Compound  Space group  Case  Method  Remark  Result  measured
dicopper antimonide  P4/nmm, No. 129  -  PBEsol  -  enthalpy of formation 0.00 eV/atom  formation enthalpy -2.74 kcal/mol (298 K)
Ga<sub>2</sub>BiN<sub>3</sub>  P3m1, No. 156  -  PET-OMat-S (machine-learned potential)  -  V/N 14.5 A^3/atom  -
GaIn<sub>4</sub>As<sub>5</sub>  I-4m2, No. 119  -  PET-OMAD-S (machine-learned potential)  -  bulk modulus B<sub>0</sub> 54 GPa  -
Mo<sub>3</sub>WS<sub>8</sub>  Pmm2, No. 25  -  PBEsol  doubtful: it includes the strain energy of another functional's geometry  enthalpy of formation -0.97 eV/atom  -
orthorhombic iron selenide  Cmme, No. 67  (001) biaxial strain, ε<sub>∥</sub> = +1.5%, ε<sub>⊥</sub> = 0  rVV10  -  ⟨d<sub>NN</sub>⟩ 2.388 Å; min. Fe–1NN distance 2.388 Å; distance from iron to the furthest atom in its first coordination sphere 2.685 Å  -
AlCuRu  F-43m, No. 216  -  PET-OMat-S (machine-learned potential)  -  bulk modulus B<sub>0</sub> 149 GPa  -
Hf<sub>3</sub>GeO<sub>8</sub>  C2/m, No. 12  -  PBEsol  -  average Hf-site bond length (6 nearest neighbors) 2.070 Å  -
Ga5InN6  P2/m  -  PBEsol  -  V/N 10.0 A^3/atom  -
Y<sub>2</sub>K<sub>2</sub>S<sub>3</sub>O  Pm, No. 6  -  r2SCAN  -  calculated E<sub>g</sub>^dir 2.747 eV  -
Ga<sub>3</sub>AlB<sub>4</sub>N<sub>4</sub>P<sub>4</sub>  P-6m2, No. 187  (0001) biaxial strain, ε<sub>∥</sub> = +3%, ε<sub>⊥</sub> = 0  PBE+D3(BJ)  doubtful: the gap is so narrow that the bands may be inverted  directional harmonic mean hole mass ⟨1/m<sub>h</sub>*⟩⁻¹ 1.138 mₑ  -
InGaAl2Se6  Cm  +2.4% biaxial strain in the (001) plane, other dimensions held  PET-MAD-S 1.6+D3(BJ) (machine-learned potential)  -  elastic strain energy 8.932 meV per atom; direction-averaged in-plane stress σ<sub>ip</sub> (positive for tension) 2.100 GPa  -
HfPbK<sub>2</sub>O<sub>4</sub>  P-3m1, No. 164  -  MACE-MPA-0 (machine-learned potential)  -  wavenumber of the lowest-lying optical phonon at the Brillouin zone centre (negative if imaginary) -78.87 cm-1  -
TiHf<sub>3</sub>O<sub>8</sub>  P-4m2, No. 115  under 12 GPa  PBEsol  doubtful  directional harmonic mean hole mass ⟨1/m<sub>h</sub>*⟩⁻¹ 1.098 mₑ  -
cubic PbTiO3  Pm-3m  -  HSEsol  -  calculated E<sub>g</sub>^dir 2.743 eV  -
Sb<sub>3</sub>InSe<sub>2</sub>Te<sub>4</sub>  -  ultrathin sheet  PBE  doubtful  IP 4.95 eV  -
Zn3SeTe2  I-4m2  -  PBE  -  directional harmonic mean hole mass ⟨1/m<sub>h</sub>*⟩⁻¹ 0.191 mₑ; arithmetic mean of the Voigt and Reuss shear moduli 19.31 GPa; Young's modulus (Voigt–Reuss–Hill average) 50.53 GPa; elastic stiffness constant C<sub>11</sub> 76.94 GPa; elastic stiffness constant C<sub>12</sub> 21.89 GPa  -
TlSe-type InTlTe2  I4/mcm  -  PBEsol  -  elastic stiffness constant C<sub>33</sub> 61.99 GPa; elastic stiffness constant C<sub>44</sub> 16.68 GPa; Hill-averaged Poisson ratio 0.257; longitudinal wave velocity of the polycrystalline aggregate 2.500 km s⁻¹; polycrystalline transverse sound velocity 1.430 km s⁻¹; Debye temperature from elastic wave velocities 149.8 K  Debye temperature 148 K (TlSe type)
InCdAg<sub>2</sub>  Pmm2, No. 25  -  PBE  -  mass density 9.105 g/cm3; ⟨d<sub>NN</sub>⟩ 2.988 Å; a 3.192 Å; cell length b 4.821 Å; lattice constant c 5.250 Å; average In-site bond length (12 nearest neighbors) 3.069 Å  -
TiNbC2  P-6m2  -  PW91  -  electronic DOS in a window of about ±0.2 eV centered on the Fermi energy 0.666 states/eV per atom; mean carrier speed at the Fermi energy 2.824 10⁵ m/s  -
cubic strontium titanate  Pm-3m, No. 221  -0.5% biaxial strain parallel to (001)  PBE  -  wavenumber of the lowest-lying optical phonon at the Brillouin zone centre (negative if imaginary) -146.3 cm-1; mean high-frequency relative permittivity 6.321  unstrained SrTiO3 (Pm-3m): electronic permittivity 5.8 (powder, infrared reflectivity fit)
nickel  -  -  PBE  -  electronic DOS in a window of about ±0.2 eV centered on the Fermi energy 1.602 states/eV per atom; mean carrier speed at the Fermi energy 2.935 10⁵ m/s; spin polarization near the Fermi level -78.97 %; largest local magnetic moment (spin contribution) 0.662 Bohr magnetons  ordered moment 0.62 μB (for Ni, neutron scattering)
Mn<sub>3</sub>S<sub>2</sub>Te  P3m1, No. 156  -  SevenNet-0 (machine-learned potential)  not the ground state  bulk modulus B<sub>0</sub> 55 GPa  -
chalcopyrite AgInSe2  I-42d  -  SevenNet-l3i5 (machine-learned potential)  -  V/N 29.0 A^3/atom  volume 27.27 Å³/atom (diffraction)
W2SSeTe2  P3m1  -  r2SCAN+rVV10  -  directional harmonic mean hole mass ⟨1/m<sub>h</sub>*⟩⁻¹ 0.902 mₑ  -
NiPdPt<sub>2</sub>Si<sub>4</sub>  Pm, No. 6  -  WC  doubtful: it includes the strain energy of another functional's geometry  enthalpy of formation -0.64 eV/atom  -
TiSi<sub>4</sub>C<sub>5</sub>  R3m, No. 160  +2.4% biaxial strain parallel to (11-20)  MACE-MPA-0 (machine-learned potential)  -  V/N 11.5 A^3/atom  -
Mg2PdZn  P4/mmm  +1% uniaxial strain along [001]  PBEsol  -  electronic DOS in a window of about ±0.2 eV centered on the Fermi energy 0.307 states/eV per atom  -
Ru<sub>2</sub>PbBaO<sub>6</sub>  Imm2, No. 44  -  revPBE  -  net magnetization 0.38 μB per atom  -
Cd<sub>4</sub>GeSiO<sub>8</sub>  P3m1, No. 156  -  AM05  -  conduction-band effective mass 0.25 mₑ  -
Ti<sub>3</sub>Hf  Pmmm, No. 47  -  PBE  -  electronic DOS in a window of about ±0.2 eV centered on the Fermi energy 1.686 states/eV per atom; mean carrier speed at the Fermi energy 2.677 10⁵ m/s  -
Cu<sub>2</sub>AgNi<sub>3</sub>Ge<sub>2</sub>  Pmm2, No. 25  -  revPBE  -  electronic DOS in a window of about ±0.2 eV centered on the Fermi energy 0.707 states/eV per atom  -
AlSrGeH  P3m1, No. 156  -  PBEsol  -  elastic stiffness constant C<sub>13</sub> 23.08 GPa; elastic stiffness constant C<sub>33</sub> 60.26 GPa; elastic stiffness constant C<sub>44</sub> 43.03 GPa; Hill-averaged Poisson ratio 0.183; longitudinal wave velocity of the polycrystalline aggregate 5.101 km s⁻¹; polycrystalline transverse sound velocity 3.177 km s⁻¹  -